First-principles data

half-Heusler lithium zinc nitride
functional: evGW0 from r²SCAN
Eg^dir (evGW₀): 2.18 eV
expt.: band gap = 1.91 eV (at an unstated temperature)

GaCuFe(111) in P4/nmm, no. 129
functional: r²SCAN
surface formation energy: 1.5 J/m^2

Er6Ag2In in Immm
functional: r²SCAN
average energy of a set of vacancies: 0.89 eV

Cu6ZnAl3 in P3m1
functional: r²SCAN
shear modulus: 26 GPa
modulus of elasticity: 73 GPa

SbAsSe3 in P21/c
functional: r²SCAN
ρ: 4.84 g/cm³
E_hull (compound itself excluded from the hull): 13 meV per atom
cohesive energy per atom: 2.80 eV/atom

Nb2Pd in Fmmm
functional: r²SCAN+rVV10
ρ: 9.71 g/cm³
E_hull (compound itself excluded from the hull): -10 meV per atom
cohesive energy per atom: 6.21 eV/atom
electronic DOS g(EF): 0.65 per eV per atom

SnCuY(10-12) in P6_3mc, no. 186
functional: r²SCAN
surface formation energy: 1.2 J/m^2

HfAg2Te3 in C2/m, no. 12
functional: the study of doping limits (r²SCAN+rVV10, against HSE06's band edges)
CBM energy minus n-type Fermi-level pinning energy: 0.53 eV
p-type doping limit relative to the valence band maximum: 0.04 eV

Sc6As5Te(131) in C2/m, no. 12
functional: r²SCAN+rVV10
work function φ: 3.9 eV

Be2CaP2 in P-3m1, no. 164
functional: HSE06
computed band gap Eg: 1.4 eV

NaNb2O8As in P2_1/c, no. 14, neutral vacant oxygen site (VO), O-rich
functional: r²SCAN
ΔEf: 2.4 eV

elemental cadmium in Fm-3m, no. 225, no spin
functional: r²SCAN
mean atomic volume: 22 Å³/atom
expt.: Cd (P63/mmc): volume = 21.59 Å³/atom (diffraction)

Ca2Ag2Zn in Immm, neutral Ca vacancy
functional: r²SCAN
vacancy-induced change in total magnetic moment: 0.00 μB

PtMgO3 in R3c, no. 161
functional: r²SCAN
net magnetization: 0.0 μB per atom

IrZnB4C16N16 in C2/m, no. 12
functional: r²SCAN+rVV10
K0: 22 GPa

hafnium(III) nitride in P6_3/mmc, no. 194
functional: r²SCAN
ρ: 13.75 g/cm³
cohesive energy per atom: 7.49 eV/atom
electronic DOS g(EF): 0.099 per eV per atom
expt.: HfN (Fm-3m): density = 14 g/cm³; HfN (NaCl type, Fm-3m): cohesive energy = 7.99 eV per atom

AlMgLiF6 in P321, no. 150, gap: HSE06, wavelength: 589, thickness: 500
functional: an independent-particle absorption spectrum (r²SCAN, shifted to HSE06's gap)
computed blueshift of the optical absorption onset from the electronic band gap: 0.09 eV
real part of the complex refractive index at 589 nm: 1.38
optical anisotropy Δn (589 nm): 0.006

NbMn2Ni9 in P4/mmm
functional: r²SCAN
formation enthalpy: -0.2 eV/atom

Y3Zn4Si4 in Immm, (110) surface
functional: r²SCAN
work function φ: 4.1 eV

Ba3Ta2O7 in I4/mmm, (001) surface
functional: r²SCAN+rVV10
surface formation energy: 0.6 J/m^2

rocksalt lanthanum monobismuthide
functional: PBEsol
mean atomic volume: 35 Å³/atom

Ga2AlN3 in Imm2, neutral Al vacancy
functional: r²SCAN with the RPA's correction
Al vacancy formation energy with RPA correction: 10.16 eV

cubic BaSnO3 in Pm-3m
functional: an optimally tuned hybrid (PBE-based, with a spin-orbit correction)
excess of the minimum direct energy gap over Eg as predicted by the optimally tuned hybrid: 0.38 eV

Lu5S2 in C2/c, no. 15
functional: r²SCAN
mean atomic volume: 23 Å³/atom